Comparing methods with experiment: lattice constant a

C12H36Br2P4Tc (I-42m)
- calculated, rVV10: 9.389 Å
- expt.: 9.477 Å (150 K, X-ray diffraction)

Sn6SiO8 (P63mc)
- calculated, DFT-PBE: 7.405 Å
- calculated, DFT-PBEsol: 7.263 Å
- expt.: 7.374 Å (diffraction)

Ba2ZnWO6 (Fm-3m)
- calculated, PBE0: 8.121 Å
- calculated, DFT-PBEsol: 8.089 Å
- calculated, DFT-PBE: 8.198 Å
- calculated, DFT (LDA): 7.996 Å
- calculated, DFT (r2SCAN): 8.138 Å
- expt.: 8.122 Å (experimental value quoted from Iwakura et al.)

fluorite-type PbO2
- calculated, DFT-PBEsol: 5.328 Å
- calculated, r²SCAN+D3(BJ): 5.314 Å
- calculated, DFT (r2SCAN): 5.33 Å
- expt.: 5.349 Å (fluorite)